Calculations on Pb3S2Se [No. 164] (under uniaxial strain of -0.75% in the [0001] direction) with PBE (remark: without LO-TO splitting) yield a maximum zone-center phonon frequency (no LO-TO splitting) of 220 1/cm.
In the lab, Mg2Sn (antifluorite, Fm-3m) at ambient pressure shows an electron mass of 0.37 m_e (density-of-states). With r2SCAN, we obtain for antifluorite Mg2Sn [No. 225] (P = 1.5 GPa) (remark: doubtful: the gap is so narrow that the bands may be inverted) an average electron effective mass of 0.21 m_e.
With PBEsol, we obtain for ordered Sn0.0625Si0.4375Ge0.5 [No. 6] (biaxially strained by -1% in the (100) plane) (remark: doubtful: the gap is so narrow that the bands may be crossed or inverted) a calculated smallest valence-to-conduction band gap at the same k-point of 0.221 eV.
With PBE+D3(BJ), we obtain for WReS4 [P-6m2] a density of states N(E) averaged over approximately EF ± 0.2 eV of 0.587 states/eV per atom.
As measured, KIO3 (P1) has a formation enthalpy of -508.2 kJ/mol (298 K). With SevenNet-0 (machine-learned potential), we obtain for rhombohedral KIO3 [R3m] (started as R3m) an E_form of -1.03 eV/atom.
Calculations on Ag2TaNbO6 [No. 146] (biaxially strained by +3.6% in the (0001) plane) with PET-MAD-S 1.6 (machine-learned potential) yield a cell volume per atom of 12.6 Å3/atom.
Calculations on MnFeNi2 [No. 12] with AM05 (remark: not the ground state) yield a net spin moment of 1.39 μ_B/atom.
When NiSb (P63/mmc) is measured, the volume is 17.28 Å³/atom (diffraction). Calculations on breithauptite (NiSb) (initial space group P63/mmc) with PET-OMat-S (machine-learned potential) yield a cell volume per atom of 17.5 Å3/atom.
With rSCAN, we obtain for SrYPt4C4 [F222] (remark: doubtful: it includes the strain energy of another functional's geometry) an E_form of 0.23 eV/atom.
With HSE06, we obtain for a two-dimensional structure of BiSb3S3Te3 (remark: doubtful) an E_vac − E_VBM of 5.26 eV.
With HSE06@PBE, we obtain for a two-dimensional structure of ordered GeS0.5Se0.5 a calculated smallest valence-to-conduction band gap at the same k-point of 2.072 eV.
With r2SCAN, we obtain for HgZn7Te8 [Pm] (+1.5% biaxial strain in the (010) plane) a cell volume per atom of 29.9 Å3/atom.
With rVV10, we obtain for ScPbPCl2 [No. 187] an E_form of -0.85 eV/atom.
In experiments on Pd3Fe (Pm-3m), the ordered moment is 2.72 μB (Cu3Au type, for Fe, ordered state). Calculations on L12 Pd3Fe with PBEsol yield a density of states N(E) averaged over approximately EF ± 0.2 eV of 0.862 states/eV per atom, an average Fermi velocity of 2.782 10⁵ m/s, a spin polarization ratio near the Fermi energy of -48.17 % and a maximum spin magnetic moment on a single atom of 3.324 μB.
With MACE-MPA-0 (machine-learned potential), we obtain for MgCdSn2O6 [No. 31] (biaxially strained by +1.5% in the (001) plane) a cell volume per atom of 12.1 Å3/atom.
Experiment gives unstrained CuGaS2 (I-42d) a volume of 18.72 Å³/atom (diffraction). Calculations on chalcopyrite CuGaS2 (biaxially strained by +1.2% in the (100) plane) with CHGNet 0.3.0 (machine-learned potential) yield a cell volume per atom of 19.1 Å3/atom.
With mBJ, we obtain for ScInGa2O6 [No. 146] a calculated band-gap energy of 5.06 eV.
Calculations on LaFe2P2 [No. 139] with LDA (remark: doubtful: it includes the strain energy of another functional's geometry) yield an E_form of -1.14 eV/atom.
In the lab, CsSrI3 (Cmcm) shows a density of 4.25 g/cm³ (single crystal, Eu-doped). Calculations on CsSrI3 [Pm-3m] with PBE yield a density of 3.673 g/cm³, a mean nearest-neighbour distance of 3.507 angstrom, a lattice constant a of 6.478 angstrom and an average nearest-neighbor distance at the 6-coordinate Sr site of 3.239 angstrom.
Calculations on La2Co2AlAs [No. 99] (biaxially strained by +1% in the (001) plane) with PBEsol yield a net spin moment of 0.17 μ_B/atom.
With PBEsol, we obtain for Co2Ni3Si10 [No. 139] (biaxially strained by -3% in the (001) plane) a density of states N(E) averaged over approximately EF ± 0.4 eV of 0.205 states/eV per atom, a strain-induced change in total energy of 17.04 meV atom⁻¹ and an avg. in-plane stress (+ = tension) of -7.342 GPa.
With PBEsol, we obtain for Ba2LaCu3O7 [No. 47] (biaxially strained by -2% in the (001) plane) a calculated band-gap energy of 0.00 eV.
With PBE, we obtain for Mg3P2 [No. 164] (biaxially strained by -1% in the (0001) plane) (remark: doubtful: the cell isn't fully relaxed) a strain-induced change in total energy of 2.498 meV atom⁻¹ and an avg. in-plane stress (+ = tension) of -1.829 GPa.
Calculations on ordered In0.5Ga0.5N [No. 156] (P = 6 GPa) with PET-OMAD-S (machine-learned potential) (remark: without LO-TO splitting) yield a maximum zone-center phonon frequency (no LO-TO splitting) of 674 1/cm.
With PBE+U, we obtain for NaZnCoF6 [No. 102] a net spin moment of 0.44 μ_B/atom.
Measurements on Mo0.5W0.5S2 (alloy, P63/mmc) find a band gap of 1.4 eV (photoluminescence at ambient conditions). With PBEsol, we obtain for ordered Mo0.5W0.5S2 [No. 187] a calculated band-gap energy of 0.76 eV.
Calculations on Sr2ZrTiO6 [No. 38] with rigid-ion Morse (force field) (remark: doubtful; without LO-TO splitting) yield a maximum zone-center phonon frequency (no LO-TO splitting) of 963 1/cm.
With GLLB-SC, we obtain for ZrCl4 [No. 13] a calculated smallest valence-to-conduction band gap at the same k-point of 6.037 eV.
Calculations on CuAuRe2O8 [No. 82] with LDA yield an average electron effective mass of 0.99 m_e.
Calculations on Ca3In [No. 225] (biaxially strained by +1.5% in the (111) plane) with PBE yield a density of states N(E) averaged over approximately EF ± 0.2 eV of 0.690 states/eV per atom, an average Fermi velocity of 4.166 10⁵ m/s, a strain-induced change in total energy of 3.061 meV atom⁻¹ and an avg. in-plane stress (+ = tension) of 0.937 GPa.
In experiments on LaSb (NaCl type, Fm-3m) at ambient pressure, the band gap is 0 eV (a metal, no gap). Calculations on NaCl-type LaSb (P = 2 GPa) with r2SCAN yield a calculated band-gap energy of 0.00 eV.
With rVV10, we obtain for Pb2TiSnO6 [P4mm] (+1% uniaxial strain along [110]) a strain-induced change in total energy of 0.593 meV atom⁻¹ and a stress along the uniaxial loading direction (positive for tension) of 1.180 GPa.